Computed values

BaLaAuTe₃ (Cmcm), neutral La-on-Au antisite defect (LaAu), supercell of 36 atoms by LC-ωPBE (remark: doubtful) -> theoretical largest energy gap near the Fermi level 3.875 eV, theoretical HOMO-LUMO gap 3.875 eV
ordered GaP₀.₇₅Sb₀.₂₅ (P1), As incorporated on the Sb sublattice (AsSb), 1 in every 4 substituted by r2SCAN+D4+SOC -> theoretical largest energy gap near the Fermi level 0.980 eV, theoretical HOMO-LUMO gap 0.980 eV
GaAl4P2As3 (R3m) by MVS -> theoretical largest energy gap near the Fermi level 1.913 eV, theoretical HOMO-LUMO gap 1.913 eV
CaTiP₂O₈ (C2/m), As incorporated on the P sublattice (AsP), 1 in every 6 substituted by r2SCAN (remark: doubtful: the cell isn't fully relaxed) -> theoretical largest energy gap near the Fermi level 2.783 eV, theoretical HOMO-LUMO gap 2.783 eV
hexagonal GeO₂, Se incorporated on the O sublattice (SeO), with 4.17% selenium by r2SCAN -> theoretical largest energy gap near the Fermi level 2.519 eV, theoretical HOMO-LUMO gap 2.519 eV; vs measured: undoped GeO2 (hexagonal, quartz type, P3121): band gap = 6.6 eV
wurtz-stannite MgCu₂SiS₄ by r2SCAN+D3(BJ)-ATM -> theoretical largest energy gap near the Fermi level 2.282 eV, theoretical HOMO-LUMO gap 2.282 eV; vs measured: optical gap = 3.2 eV (at an unstated temperature, by diffuse reflectance)
Ca₂MgPAs (Cmc2₁), neutral missing P atom (VP), supercell of 30 atoms by PBEsol -> theoretical largest energy gap near the Fermi level 1.085 eV, theoretical HOMO-LUMO gap 0.000 eV
Cd2ZnSSe2 (P3m1), Hg substituting for Zn, 1 in 4 by r2SCAN -> theoretical largest energy gap near the Fermi level 1.061 eV, theoretical HOMO-LUMO gap 1.061 eV
chalcopyrite CuGaS₂, Ti incorporated on the Ga sublattice (TiGa), with 6.25% titanium by HSE06 -> theoretical largest energy gap near the Fermi level 2.112 eV, theoretical HOMO-LUMO gap 2.112 eV, total spin magnetic moment of the cell 1 μB, largest single-site spin moment (m_max) 0.830 μB; vs measured: undoped CuGaS2 (chalcopyrite, I-42d): band gap = 2.43 eV
BeP2 (C2/c), B substituting for Be (site 2 of 2), 1 in 8 by LDA -> theoretical largest energy gap near the Fermi level 0.400 eV, theoretical HOMO-LUMO gap 0.000 eV
GeCu2O4 (Fddd), Mo substituting for Ge, 1 in 4 by r2SCAN -> theoretical largest energy gap near the Fermi level 0.780 eV, theoretical HOMO-LUMO gap 0.000 eV
Mg2SiO4 (P-3m1), Ga substituting for Mg (site 1 of 2), 1 in 12 by DD-r2SCANH -> theoretical largest energy gap near the Fermi level 4.065 eV, theoretical HOMO-LUMO gap 3.429 eV, total spin magnetic moment of the cell 1 μB, largest single-site spin moment (m_max) 0.537 μB; vs measured: undoped Mg2SiO4 (forsterite, Pnma): band gap = 7.8 eV
YSc₂Ga₃N₆ (C2/m) by HSE06 -> theoretical largest energy gap near the Fermi level 2.601 eV, theoretical HOMO-LUMO gap 2.601 eV
Cu₂HgO₄ (I4₁/amd) by r2SCAN+D4 -> theoretical largest energy gap near the Fermi level 0.652 eV, theoretical HOMO-LUMO gap 0.652 eV
BaMgAg₂V₂O₈ (P-3), Sn incorporated on the vanadium sublattice (Sn(V)), 1 in every 6 substituted by HSE06 -> theoretical largest energy gap near the Fermi level 2.668 eV, theoretical HOMO-LUMO gap 1.106 eV, total spin magnetic moment of the cell 1 μB, largest single-site spin moment (m_max) 0.423 μB
Sc₆ZnSnN₈ (P-42m), Y incorporated on the Sc sublattice (YSc) (site 2 of 3), 1 in every 12 substituted by DD-PBE0 -> theoretical largest energy gap near the Fermi level 2.554 eV, theoretical HOMO-LUMO gap 2.554 eV
KGaSb₄ (Pnma), Si incorporated on the Ga sublattice (SiGa), 1 in every 8 substituted by HSE06 -> theoretical largest energy gap near the Fermi level 0.525 eV, theoretical HOMO-LUMO gap 0.000 eV
CsVCl6 (F-43m) by LDA -> theoretical largest energy gap near the Fermi level 0.868 eV, theoretical HOMO-LUMO gap 0.868 eV
In3Al2N5 (Imm2), neutral Al vacancy, 30-atom cell by HSE12 -> theoretical largest energy gap near the Fermi level 0.700 eV, theoretical HOMO-LUMO gap 0.700 eV, total spin magnetic moment of the cell 3 μB, largest single-site spin moment (m_max) 0.726 μB; vs measured: Al0.40In0.60N (alloy, P63mc): optical gap = 2.3 eV (film, 298 K, apparent gap, high residual carrier concentration, optical transmittance)
KAcSeTe (R3m) by DD-r2SCANH -> theoretical largest energy gap near the Fermi level 3.354 eV, theoretical HOMO-LUMO gap 3.354 eV
B₄PAsSb₂ (R3m) by HSE06 -> theoretical largest energy gap near the Fermi level 1.149 eV, theoretical HOMO-LUMO gap 1.149 eV
2H-SnS₂ (P-3m1), Li incorporated on the Sn sublattice (LiSn), with 25% lithium by HSE06 -> theoretical largest energy gap near the Fermi level 1.056 eV, theoretical HOMO-LUMO gap 0.000 eV; vs measured: undoped SnS2 (hexagonal, P-3m1): band gap = 2.3 eV
AgNCO (P2₁/m), Be incorporated on the N sublattice (BeN), 1 in every 12 substituted by optB88-vdW -> theoretical largest energy gap near the Fermi level 0.982 eV, theoretical HOMO-LUMO gap 0.370 eV
CaAl2O4 (P21/m) by HSE06 -> theoretical largest energy gap near the Fermi level 6.908 eV, theoretical HOMO-LUMO gap 6.908 eV
CdHgZn2Se4 (P-42m), neutral Cd interstitial, 32-atom cell by AK13 -> theoretical largest energy gap near the Fermi level 1.056 eV, theoretical HOMO-LUMO gap 1.056 eV
ordered Cd₀.₅Zn₀.₅S₀.₈₇₅Te₀.₁₂₅ (Pm) by HSE06 -> theoretical largest energy gap near the Fermi level 1.346 eV, theoretical HOMO-LUMO gap 1.346 eV
Ca3GeS4 (Pmm2), P substituting for S (next to 2 Ca and 4 Ge), 1 in 16 by MS2 -> theoretical largest energy gap near the Fermi level 1.614 eV, theoretical HOMO-LUMO gap 0.000 eV
Lu₂SiO₅ (P2₁/c), Co incorporated on the Si sublattice (CoSi), 1 in every 4 substituted by HSE06 (remark: doubtful) -> theoretical largest energy gap near the Fermi level 2.531 eV; vs measured: undoped Lu2SiO5 (C2/c): optical gap = 6.6 eV (8 K)
CaZnSi₂N₄ (I-4) by HSE06 -> theoretical largest energy gap near the Fermi level 4.153 eV, theoretical HOMO-LUMO gap 4.153 eV
FrAt (Pm-3m), Br incorporated on the At sublattice (BrAt), 1 in every 16 substituted by HSE06 -> theoretical largest energy gap near the Fermi level 3.450 eV, theoretical HOMO-LUMO gap 3.450 eV
SrZnBiF (P4/nmm), S incorporated on the Bi sublattice (SBi), 1 in every 8 substituted by HSE06 -> theoretical largest energy gap near the Fermi level 0.315 eV, theoretical HOMO-LUMO gap 0.000 eV
HgZn₅S₅Se (P3m1), Te incorporated on the S sublattice (TeS) (site 5 of 5), 1 in every 20 substituted by PBEsol -> theoretical largest energy gap near the Fermi level 0.950 eV, theoretical HOMO-LUMO gap 0.950 eV